Computed values

r2SCAN run on barium tetratitanate (BaTi4O9) [Pmmn, no. 59] finished: a = 3.795 Å, unit-cell parameter b = 14.60 Å, lattice parameter c = 6.321 Å, crystal density = 4.485 g cm⁻³, average nearest-neighbor distance = 1.934 Å; vs lab value: a = 3.797, b = 14.532, c = 6.294 Å (X-ray powder diffraction, on the paper's own axes), density = 4.55 g/cm³ (orthorhombic)
r2SCAN+D3(BJ) run on In4S5Sc2Te3 [Pm, no. 6] finished: a = 6.944 Å, unit-cell parameter b = 4.025 Å, lattice parameter c = 14.28 Å, crystal density = 4.685 g cm⁻³, average nearest-neighbor distance = 2.571 Å, ∠(a, c) of the conventional cell = 104.0 °
PBEsol run on Cu2Se3Si [P21/c, no. 14], (001) in-plane biaxial strain of +0.75% finished: a = 6.385 Å, unit-cell parameter b = 6.470 Å, lattice parameter c = 13.32 Å, crystal density = 5.365 g cm⁻³, average nearest-neighbor distance = 2.332 Å, shortest Si–neighbor distance in the first coordination shell = 2.255 Å; vs lab value: unstrained Cu2Se3Si (β, monoclinic, Cc): density = 5.237 g/cm³ (X-ray density)
PBEsol run on Co2FeGe [P4/mmm, no. 123], (001) in-plane biaxial strain of -0.8% finished: a = 3.899 Å, lattice parameter c = 2.966 Å, crystal density = 9.074 g cm⁻³, average nearest-neighbor distance = 2.449 Å, shortest Ge–neighbor distance in the first coordination shell = 2.449 Å, longest Ge–neighbour distance in the first coordination sphere = 2.449 Å